Calculated properties

LAK run on Ta2Br [C2/m] finished: mean density of states in a window of roughly ±0.2 eV centred on EF = 0.713 states/eV per atom, mean carrier speed at the Fermi energy = 3.929 10⁵ m/s
DFT-LDA run on SrCuOS [Pm] finished: min. S–1NN distance = 2.139 Å, maximum distance from S to its first-shell neighbors = 2.575 Å
r²SCAN run on anti-Ruddlesden-Popper Ba4Sb2O [I4/mmm], +3% uniaxial deformation along [110], cell otherwise fixed finished: energy difference ΔE with respect to the unstrained lattice = 6.511 meV per atom, uniaxial stress (tension positive) = 1.972 GPa
GFN1-xTB (tight binding) run on Nb2WMoSe8 [Imm2], biaxially strained by +1% in the (010) plane finished: mean density of states in a window of roughly ±0.4 eV centred on EF = 0.542 states/eV per atom, energy difference ΔE with respect to the unstrained lattice = 1.723 meV per atom, mean biaxial stress (tension positive) = 1.406 GPa
r²SCAN run on W2CrO9 [P4/mmm] finished: volume per atom = 13 Å^3/atom
B3LYP run on HfSnS2Se2 [Cm], biaxially strained by +0.8% in the (001) plane finished: theoretical smallest valence-to-conduction band gap at the same k-point = 1.018 eV
DFT-LDA run on LaZn [Pm-3m] finished: volume per atom = 24 Å^3/atom; vs lab value: volume 26.37 Å³/atom (diffraction)
GGA-PBE run on Pb3Ge13 [P3m1], pressurized to 4 GPa finished: volume change = -6.956 %
r2SCAN+rVV10 run on Pd2Pt2GeSi3 [Pm], on the lattice of Pd2Ni2GeSi3 finished: mean density of states in a window of roughly ±0.2 eV centred on EF = 0.248 states/eV per atom
PET-OMat-S (machine-learned potential) run on α-Si3N4 [P31c], +1% biaxial strain in the (0001) plane finished: volume per atom = 11 Å^3/atom; vs lab value: unstrained Si3N4 (P31c): volume 10.49 Å³/atom (diffraction)
MS2 run on cubic PbTiO3 [Pm-3m] finished: theoretical smallest valence-to-conduction band gap at the same k-point = 1.855 eV
rev-vdW-DF2 run on Pt10Zn3Sn3 [Amm2], biaxially strained by +2.4% in the (100) plane finished: mean density of states in a window of roughly ±0.4 eV centred on EF = 0.316 states/eV per atom
revPBE run on ScGaN2 [P-4m2] finished: theoretical smallest valence-to-conduction band gap at the same k-point = 2.560 eV
PET-OMAD-S (machine-learned potential) run on SnPbSSe [R3m] (remark: without LO-TO splitting) finished: ω_max(Γ) = 183 cm^-1
GGA-PBEsol run on InSc2AlN4 [P-4m2] finished: length of lattice vector a = 3.396 Å, c = 9.379 Å, crystal density = 4.418 g cm⁻³, mean nearest-neighbour distance = 2.039 Å, min. In–1NN distance = 2.152 Å, maximum distance from In to its first-shell neighbors = 2.152 Å
PET-OMat-S (machine-learned potential) run on Rb2LiTe3 [Cmcm] finished: formation energy per atom = -0.8 eV/atom